Calculated properties

formula; space group; case; experiment; theory; remark; result
GeBi3SbSe7; P3m1, #156; -; -; DFT (r2SCAN); -; hole effective mass mh* harmonically averaged over directions 0.272 m_e
TaZrSi2; Pmmm, #47; -; -; PET-OMAD-S (machine-learned potential); -; "VRH shear modulus G 54.09 GPa; aggregate Young's modulus Y (VRH) 145.3 GPa; νH 0.343; longitudinal wave velocity of the polycrystalline aggregate 5.228 km/s; polycrystalline transverse sound velocity 2.554 km/s; Debye temperature from elastic wave velocities 335.9 K"
Mg2SSe; P-4m2, #115; -; -; DFT-LDA; -; "direction-averaged optical dielectric constant 4.469; isotropically averaged refractive index n(λ → ∞) 2.114; ne − no 0.000"
TaRb3Se4; I-42m, #121; -; -; DFT (PBE); -; formation energy -1.07 eV per atom
Al8As7Sb; Pm, #6; -1% biaxial strain in the (001) plane; -; HSE06@PBE; -; calculated minimum vertical band gap 1.928 eV
SnSiO4; Cmmm; +2% biaxial strain in the (010) plane; -; DFT (PBEsol); -; calculated band gap 1.31 eV
Ti2PbSrO6; Pmm2, #25; -; -; DFT (r2SCAN); doubtful; electron band mass 0.72 m_e
SnGeTe2; R-3m, #166; +2.4% biaxial strain in the (0001) plane; -; PBE0; -; calculated band gap 0.00 eV
Li5SbO5; C2/m, #12; +1.5% uniaxial strain along [001]; -; GLLB-SC; -; calculated band gap 5.74 eV
cuprite Cu2O; -; -; highest zone-centre phonon = 605 cm⁻¹ (cuprite, single crystal, infrared reflectance with Kramers-Kronig transformation); DFT (PBEsol); without LO-TO splitting; highest Γ-point phonon frequency 654 1/cm
fcc Pd; -; -; volume = 14.75 Å³/atom (diffraction); DFT (r2SCAN); -; cell volume per atom 15.1 Å3/atom
MoZrN2; P-6m2, #187; -; -; DFT (PBE); -; formation energy -0.91 eV per atom